First-principles data

crystal, symmetry, case, method, bulk modulus [GPa], measured
Hf4Sb2AsP, P-3m1, -, PBEsol, 127, -
MgAgP, P4/nmm, -, HSE12, 85, -
LaErLi2Si2, P-3m1, -, PET-OMat-S (machine-learned potential), 60, -
RuAs4, C2221, -, LDA, 130, -
V2AuAl, I4/mmm, -, r2SCAN, 183, -
CuAsN2, I-42d, -, r2SCAN, 171, -
CsLuZnF6, P312, -, PBEsol, 32, -
LaCoSiP, P4/nmm, keeping the LaIrSiP lattice, HSE06, 42, -
Pb4HgTe5, I4/mmm, -, PET-MAD-S 1.6 (machine-learned potential), 38, -
ZrFePd2, I4/mmm, -, SevenNet-l3i5 (machine-learned potential), 177, -
Cd2Hg2SeTe3, P1, -, PET-OMat-S (machine-learned potential), 35, -
SiSb4S7, P-3m1, -, rev-vdW-DF2, 39, -
CaTa2O6, P4/mmm, -, MACE-MPA-0 (machine-learned potential), 195, -
Cd7STe6, I-4m2, -, PET-OMat-S (machine-learned potential), 36, -
TiS2, Pa-3, -, LDA, 120, TiS2 (P-3m1): bulk modulus = 45.9 GPa (by x-ray diffraction under pressure)
CdH2, Pbcn, -, vdW-DF-C09, 58, -
PtSTe, F-43m, -, PBEsol, 46, -
VMn3Pd12, P4/mmm, -, SevenNet-0 (machine-learned potential), 115, -
Cu2CdSiSe2Te2, Fmm2, -, PBEsol, 61, -
Lu4Sn3PbO14, R-3m, -, MACE-MPA-0 (machine-learned potential), 187, -
Al5P2Bi3, Imm2, -, MACE-MPA-0 (machine-learned potential), 59, -
Ti3W, Immm, -, PET-OMat-S (machine-learned potential), 128, -
CaPt3Si2, P6/mmm, -, PBEsol, 167, -
CaSnZn2O4, Pmm2, -, MACE-MPA-0 (machine-learned potential), 58, -